Simulation summary

[PBE] rhombohedral ZrSiO₄ (zirconium orthosilicate) (space group R3̄m), at 8 GPa: unit-cell parameter a = 5.354 angstrom, c-axis lattice parameter = 30.74 angstrom, density ρ = 2.393 g/cm³, mean nearest-neighbour distance = 1.722 angstrom, average nearest-neighbor distance at the 4-coordinate Zr site = 1.901 angstrom [lab value: ZrSiO4 (zircon, I41/amd) at ambient pressure: density = 4.56 g/cm³ (theoretical density)]
[rev-vdW-DF2] hexagonal GaN (gallium(III) nitride) (space group P6₃/mmc): effective mass of electrons = 0.20 m₀ [lab value: GaN (P63mc): electron mass = 0.22 m_e (300 K, experimental literature value)]
[AM05] tetragonal Cu₂SrS₂ (space group I4/mmm): effective mass of electrons = 0.26 m₀
[PBE] orthorhombic Zn₂CdMgO₄ (space group Amm2), +2.4% equibiaxial strain in (001) (remark: doubtful): ε_∞ (isotropic average) = 5.056, static refractive index n(0) averaged over directions = 2.249
[r2SCAN+D3(BJ)] rhombohedral Ga₂CS (space group R3m), uniaxially strained by -1% along [0001]: volume = 16.0 A^3/atom
[MACE-MPA-0 (machine-learned potential)] TaTi3Si4 (space group Pmmm), +2.4% biaxial strain in the (100) plane: volume = 15.2 A^3/atom
[LDA] rhombohedral GaInNAs (space group R3m), +1% equibiaxial strain in (112̄0): c-axis lattice parameter = 19.77 angstrom, density ρ = 6.194 g/cm³, mean nearest-neighbour distance = 2.218 angstrom, shortest As–X distance (X in the first shell) = 2.498 angstrom, longest As–X distance (X = first-shell neighbor) = 2.539 angstrom, (112̄0) out-of-plane strain = -1.374 %
[PBEsol] phenacite-type germanium(IV) nitride: effective mass of electrons = 0.25 m₀